formula & space group & system & functional & remark & V/N [A^3/atom] & measured \\
\hline
tetragonal Sc$_5$Pt$_4$Si & No. 123 & - & MS-B86bl & - & 17.9 & - \\
Mg2Zn5O7 & Imm2 & Imm2 order with 29% unlike pairs & MACE-MPA-0 (machine-learned potential) & - & 12.4 & - \\
tetragonal La$_3$Fe$_2$N$_6$ & No. 139 & - & r²SCAN & - & 13.6 & - \\
NaPuCO₅ & P6₃/mmc, no. 194 & - & r²SCAN & - & 12.7 & - \\
tetragonal SrCaFeGeO$_6$ & No. 129 & - & PET-OMat-S (machine-learned potential) & - & 11.5 & - \\
monoclinic C$_2$H$_8$CdI$_2$N$_4$Te$_2$ & No. 14 & - & SevenNet-l3i5+D3(BJ) (machine-learned potential) & - & 16.9 & - \\
Nb5Mn4Ru & P4/mmm & - & PBEsol & - & 14.2 & - \\
trigonal V$_6$NiP & No. 143 & - & PET-OMat-S (machine-learned potential) & - & 12.5 & - \\
Ba3SrNb2O9 & P63/mmc & +2% biaxial strain in the (0001) plane & SevenNet-l3i5 (machine-learned potential) & - & 17.7 & unstrained Ba3SrNb2O9 (P63/mmc): volume = 16.33 Å³/atom (diffraction) \\
orthorhombic V$_2$WSi$_6$ & No. 21 & - & r2SCAN+SOC & - & 12.8 & - \\
Hf2N2O & C2/m & -1% biaxial strain in the (001) plane & PET-OMat-S+D3(BJ) (machine-learned potential) & - & 11.6 & - \\
triclinic ZnTl$_3$AsSe$_4$ & No. 1 & - & CHGNet 0.3.0 (machine-learned potential) & doubtful: it relaxed to a cell whose proportions differ from the given one's by over 8% & 30.0 & - \\
rhombohedral Ca$_3$Al$_2$S$_5$Se & No. 146 & - & r²SCAN & - & 25.2 & - \\
A15 Mo3Pt & Pm-3n & at 5 GPa & EAM (force field) & - & 15.7 & Mo3Pt (Pm-3n) at ambient pressure: volume = 15.50 Å³/atom (diffraction) \\
tetragonal Rh$_4$Zn$_3$Sb & No. 139 & - & PET-MAD-S 1.6 (machine-learned potential) & - & 14.1 & - \\
tetragonal Mn$_2$C & No. 140 & - & MACE-MPA-0 (machine-learned potential) & - & 8.2 & - \\
cubic Zr$_4$Ni$_7$Ge$_6$ & No. 229 & - & PET-OMat-S (machine-learned potential) & - & 14.7 & - \\
orthorhombic RbSr$_2$BiO$_5$ & No. 71 & - & SevenNet-l3i5 (machine-learned potential) & - & 18.0 & - \\
GeO2 & Fm-3m & - & r²SCAN & - & 8.9 & GeO2 (P42/mnm): volume = 9.26 Å³/atom (diffraction) \\
monoclinic SbSe$_2$ & No. 12 & +1% biaxial strain in the (001) plane & PET-OMat-S+D3(BJ) (machine-learned potential) & - & 27.7 & - \\
tetragonal W$_2$RuPt$_9$ & No. 123 & - & HSE06 & - & 15.0 & - \\
Pd20AgAu3 & I4/mmm & - & EAM (force field) & - & 15.1 & - \\
AuTaBr6 & R-3 & at 4 GPa & PBEsol & - & 24.6 & - \\
Bi2Ge3S3Te3 & R3m & - & r2SCAN+rVV10 & - & 26.5 & - \\